{"formula": "Sr2Pb4(OH)2S5", "sg": "C2", "xc": "vdW-DF3-opt2", "energy of formation [eV per atom]": -1.25}
{"formula": "IrSiP3", "sg": "Pc", "xc": "DD-r2SCANH with spin-orbit coupling", "excess of the least direct gap over the band gap by DD-r2SCANH [eV]": 0.13}
{"formula": "Ti3Ge7TcSiF32", "sg": "Cm", "xc": "r2SCAN+rVV10", "volume [Å³ per atom]": 14.1}
{"formula": "Y6Mg3O2N2Se6F2", "sg": "P-1", "case": "(1-22) slab", "xc": "DFT (r2SCAN)", "remark": "on (1−22), O next to Y, H to N", "energy of H2O's fragments side by side in r2SCAN [eV]": -1.89}
{"formula": "ZnNiWO6", "sg": "P4_2nm", "case": "(110) slab, on: anion", "xc": "r2SCAN+U", "adsorption energy of H on an anion [eV]": -2.63}
{"formula": "wurtzite MgTe", "sg": "P63mc", "xc": "HSE06+D3", "net moment [μB per atom]": 0.00}
{"formula": "ordered Sn0.1Ge0.9", "sg": "P-1", "xc": "r2SCAN+rVV10", "density [g/cm³]": 5.41, "energy above competing phases [meV/atom]": 17, "cohesive energy [eV/atom]": 3.98}
{"formula": "Ca2Pd2Sb", "sg": "Immm", "xc": "DFT (r2SCAN)", "shear modulus [GPa]": 30, "Young's modulus [GPa]": 80}
{"formula": "NiPd5Pt2", "sg": "P4/mmm", "xc": "DFT (r2SCAN)", "bulk modulus [GPa]": 206}
{"formula": "MgPt3", "sg": "Pm-3m", "xc": "DFT (PBEsol)", "energy of formation [eV per atom]": -0.57, "measured": "formation enthalpy = -178 kJ/mol (at 298 K, by solution calorimetry)"}
{"formula": "LiMgFeCr2NbO8", "sg": "C2/m", "xc": "DFT (r2SCAN)", "remark": "the magnetic order is undecided", "largest atomic moment [μB]": 3.47, "magnetisation [T]": 0.00}
{"formula": "NdAgOS", "sg": "P4/nmm", "xc": "DFT (r2SCAN)", "remark": "4f moments left out", "net moment [μB per atom]": 0.00}
{"formula": "Sr4Ca6(O2)(PO4)6", "sg": "P-1", "xc": "DFT (r2SCAN)", "shear modulus [GPa]": 42, "Young's modulus [GPa]": 109}
{"formula": "NiTe2O5", "sg": "Pbcn", "xc": "r2SCAN+U", "energy of formation [eV per atom]": -1.19}
{"formula": "Cu2VI5", "sg": "Cm", "case": "(201) slab", "xc": "DFT (r2SCAN)", "adsorption energy of H by r2SCAN [eV]": 0.29}
{"formula": "Ti4C3Sb2", "sg": "P63/mmc", "case": "(0001) surface", "xc": "r2SCAN+rVV10", "work function [eV]": 4.63}